* D022 titanium trialuminide: AM05 cell parameter a 3.815 angstrom, lattice parameter c 8.546 angstrom [experiment: a = 3.85 Å (tI8)]
* spodumene (LiAlSi$_2$O$_6$): DFT-r2SCAN cell parameter a 9.487 angstrom, cell length b 8.386 angstrom, lattice parameter c 5.219 angstrom, β 110.35 degrees [experiment: a = 5.22, b = 8.395, c = 9.099 Å (monoclinic pyroxene (alpha-spodumene), single crystal, 294 K, I2/a setting, single-crystal X-ray diffraction, on the paper's own axes)]
* Au1 La1 Sb2 [P4/nmm]: r2SCANh cell parameter a 4.429 angstrom, lattice parameter c 10.747 angstrom [experiment: a = 4.434, c = 10.472 Å (tetragonal ZrCuSi2 type, powder XRD)]
* MoPt2-type VPt$_2$: HSEsol cell parameter a 2.710 angstrom, cell length b 3.802 angstrom, lattice parameter c 8.258 angstrom [experiment: a = 2.724, b = 8.302 Å (X-ray powder diffraction, on the paper's own axes)]
* C-type scandium oxide: DFT-PBEsol cell parameter a 9.788 angstrom [experiment: a = 9.845 Å (cubic)]
* CrB-type ScSi [Cmcm]: PBE+D3 cell parameter a 3.936 angstrom, cell length b 9.789 angstrom, lattice parameter c 3.626 angstrom [experiment: a = 3.988, b = 9.882, c = 3.659 Å (powder, experimental cell quoted from ICSD 42946, on the paper's own axes)]
* Ba3 S7 Zr2 [P4$_2$/mnm]: DFT-HSE06 cell parameter a 7.114 angstrom, lattice parameter c 25.336 angstrom [experiment: a = 7.056, c = 25.371 Å (153 K, diffraction)]
* chalcopyrite AgInS2 [I-42d]: vdW-DF2 cell parameter a 6.129 angstrom, lattice parameter c 11.724 angstrom [experiment: a = 5.828, c = 11.19 Å (chalcopyrite, L.T., 298 K)]
* full-Heusler Co$_2$FeSi: HSEsol cell parameter a 5.564 angstrom [experiment: a = 5.658 Å]
* rock-salt VN [Fm-3m]: HSEsol cell parameter a 4.144 angstrom [experiment: a = 4.129 Å (fcc)]
* kagome Fe$_3$Sn$_2$: DFT-PBEsol cell parameter a 5.246 angstrom, lattice parameter c 19.439 angstrom [experiment: a = 5.344, c = 19.845 Å (rhombohedral)]
* dolerophanite (copper oxysulfate): revPBE cell parameter a 9.703 angstrom, cell length b 6.522 angstrom, lattice parameter c 8.167 angstrom, β 125.22 degrees [experiment: a = 9.37, b = 6.319, c = 7.639 Å (on the paper's own axes)]